Calculated properties

1. BaAg2SnTe4 (I222), (010) surface: the study of adsorption in HSE06 (starting from r²SCAN's structures) adsorption energy of CO by HSE06 -0.21 eV
2. ScGa3S6 (R3): DFT-r2SCAN calculated band gap 1.40 eV
3. YCu3O4 (Pm-3n): DFT-r2SCAN density 6.51 g/cm³, energy above competing phases 69 meV/atom, cohesive energy 5.02 eV/atom, states at Fermi level 0.35 per eV per atom
4. FeCo3Al2 (P4/mmm): DFT-r2SCAN volume 11.4 Å³ per atom
5. CoPt7N16 (R-3): r²SCANh net moment 0.00 μB per atom
6. MgZnS2 (P-4m2), (112) surface: the study of adsorption in HSE06+D4 (starting from r²SCAN+rVV10's structures) adsorption energy of O by HSE06+D4 1.55 eV, adsorption energy of S by HSE06+D4 0.54 eV, adsorption energy of O less that of S by HSE06+D4 1.017 eV
7. shandite-type Ni3In2Se2: r²SCAN+rVV10 energy of formation -0.37 eV per atom
8. Na3Sr2TaO6 (C2/m): DFT-r2SCAN energy of formation -2.65 eV per atom
9. Cs2HfF6 (P-3m1): DFT-r2SCAN volume 19.5 Å³ per atom [experiment: volume 19.65 Å³/atom (diffraction)]
10. CdZnSi2As4 (I-4), Sn-for-As substitution (Sn_As): r²SCAN, against HSE06's band edges defect's donor level, below the conduction-band bottom 1.40 eV, defect's acceptor level, above the valence-band top 0.78 eV, defect's deepest level, from the nearer band edge 0.78 eV
11. FeSiB (Cmcm), (150) surface: DFT-r2SCAN work function 4.72 eV
12. CaSiTeO6 (P312): HSEsol energy of formation -2.28 eV per atom
13. Li2Ga3SbO8 (P4332): DFT-r2SCAN volume 10.5 Å³ per atom
14. TiVC (I-42d), (310) surface: DFT-r2SCAN work function 4.09 eV
15. Sc2ZrCo (Cmcm): DFT-r2SCAN bulk modulus 78 GPa
16. ZnIn2Se4 (I-4): r²SCAN+rVV10 net moment 0.00 μB per atom
17. Li6Ni7 (R-3m): DFT-r2SCAN density 4.69 g/cm³, energy above competing phases 11 meV/atom, cohesive energy 3.22 eV/atom, states at Fermi level 0.52 per eV per atom
18. Zr10In3Sb3 (P-62m): DFT-r2SCAN elongation of the equilibrium shape 1, flatness of the equilibrium shape 1.05, share of the equilibrium shape on its main form of face 32.7 %, mean surface energy of the equilibrium shape 1.55 J/m², formation energy of a 5 nm particle -0.335 eV per atom, sphericity of the equilibrium shape 0.97
19. SrAl2O4 (R-3m): r²SCAN+U ΔSCF, scaled to measurement estimated energy of Ce³⁺'s lowest 4f-5d absorption 2.19 eV
20. Zr8WMo15O64 (Cm): DFT-HSE06 calculated band gap with spin-orbit coupling 4.49 eV
21. O3-NaRhO2: DFT-r2SCAN volume 10.7 Å³ per atom [experiment: volume 10.75 Å³/atom (diffraction)]
22. Sc6Ni16Si7 (Fm-3m): DFT-r2SCAN energy of formation -0.77 eV per atom
23. SnH4 (C2/c), (10-1) surface: r²SCAN+rVV10 surface energy 0.08 J/m²
24. Ni31Si12 (P321), (10-12) surface, nonmagnetic calculation: DFT-PBEsol surface energy 2.37 J/m²
25. Hg2Cd2ZnTe5 (I-4m2): r²SCAN+rVV10 bulk modulus 45 GPa
26. quaternary Heusler MnCoRhSn: DFT-r2SCAN bulk modulus 168 GPa
27. Zn2VN3 (Cmc21), neutral N vacancy, N-rich: DFT-r2SCAN defect formation energy 2.53 eV
28. orthorhombic LaGaO3 (Pnma), interstitial H: the study of a defect (r²SCAN, against HSE06's band edges) defect's formation energy in mid-gap, under the growth that favours it 1.37 eV
29. NaBiS2 (R-3m): r²SCAN+rVV10 volume 23.4 Å³ per atom
30. CrB-type YCo (Cmcm): DFT-r2SCAN bulk modulus 70 GPa
31. inverse perovskite Sr3GeO (Pnma), (100) surface: band alignment in G0W0 (on r²SCAN's bands) (remark: about 0.3 eV less on a face of like energy) ionisation energy by G0W0 2.40 eV, electron affinity by G0W0 1.41 eV
32. ScP5 (P21/m), (100) surface: DFT-r2SCAN ionization potential 4.85 eV